Formula  Space group  System  Method  Magnetic moment per atom [Bohr magnetons per atom]  experiment
L10 CoPt  P4/mmm  at 1.5 GPa  r2SCAN meta-GGA  1.21  CoPt (P4/mmm) at ambient pressure: net moment 1.2 μB/atom